At the r²SCAN level, hexagonal SnPt2Y [P63/mmc] shows an a of 4.530 Å, a unit-cell parameter c of 9.093 Å, a crystallographic density D_x of 12.29 g cm⁻³ and a mean nearest-neighbour (NN) spacing of 2.802 Å.
At the r²SCAN level, orthorhombic MnCoFe [Pnma] (-1% uniaxial strain along [010]) shows an a of 4.256 Å, a lattice constant b of 3.825 Å, a unit-cell parameter c of 7.335 Å, a crystallographic density D_x of 9.439 g cm⁻³, a mean nearest-neighbour (NN) spacing of 2.374 Å and a minimum distance from Fe to its nearest neighbors of 2.371 Å.
At the r²SCAN level, karelianite (V2O3) (-1% biaxial strain in the (11-20) plane) shows an a of 4.963 Å, a unit-cell parameter c of 13.90 Å, a crystallographic density D_x of 4.976 g cm⁻³, a mean nearest-neighbour (NN) spacing of 1.955 Å, a minimum distance from V to its nearest neighbors of 1.950 Å and a distance from vanadium to the furthest atom in its first coordination sphere of 2.076 Å. In the lab, unstrained V2O3 (R-3c) shows a = 4.942, c = 14.016 Å (diffraction) and a density of 4.87 g/cm³ (293 K).
According to r2SCAN+D3(BJ), triclinic C7H3ClN2O2 [P-1] has an a of 7.099 Å, a lattice constant b of 7.477 Å, a unit-cell parameter c of 7.686 Å, a crystallographic density D_x of 1.662 g cm⁻³, a mean nearest-neighbour (NN) spacing of 1.223 Å and a minimum distance from H to its nearest neighbors of 1.080 Å. Experimentally, it has a = 7.226, b = 7.761, c = 7.797 Å (single crystal, 294 K, single-crystal X-ray diffraction, on the paper's own axes).